First-principles data

Formula & Space group & Case & Theory & Remark & Result & measured \\
\hline
orthoferrite SmFeO$_{3}$ & Pnma, no. 62 & - & RPBE & 4f moments left out & Fe spin moment 3.62 μ_B & ordered moment 3.692 μB (single crystal, for Fe, single-crystal neutron diffraction at 300 K) \\
B1 sodium fluoride & - & structure relaxed at the r²SCAN level & CAM-B3LYP & - & computed bandgap 11.83 eV & band gap 11.5 eV \\
tetragonal LuNi$_{2}$B$_{2}$C (lutetium nickel borocarbide) & I4/mmm, no. 139 & - & hybrid DFT (HSE06) & - & total magnetic moment per atom 0.06 μB per atom & - \\
AlSb (aluminum antimonide) & - & - & optB88-vdW & - & second-order elastic constant C$_{33}$ 77.0 GPa; second-order elastic constant C$_{44}$ 37.7 GPa; second-order elastic constant C$_{66}$ 37.7 GPa & C44 41.55 GPa (sphalerite, 300 K, ultrasonic wave propagation) \\
tetragonal La$_{10}$OSe$_{14}$ & I4$_{1}$/acd, no. 142 & - & DFT (PBEsol) & - & length of lattice vector a 15.761 Å; c 20.820 Å & a = 15.92, c = 21.065 Å (293 K, diffraction) \\
trigonal BaCu$_{2}$GeS$_{4}$ & P3$_{1}$21, no. 152 & - & DFT (r2SCAN) & - & enthalpy of formation -0.96 eV per atom & - \\
monoclinic Pb$_{2}$NbO$_{2}$(SeO$_{3}$)$_{2}$Cl & P2$_{1}$, no. 4 & - & DFT (PBEsol) & - & computed bandgap 2.37 eV & Pb2NbO2(SeO3)2Cl (monoclinic): band gap 3.67 eV \\
rhombohedral NaInO$_{2}$ (sodium indate) & R$\bar{3}$m, no. 166 & - & AM05 & - & length of lattice vector a 3.246 Å; c 16.491 Å & a = 3.235 Å (rhombohedral delafossite, hexagonal setting) \\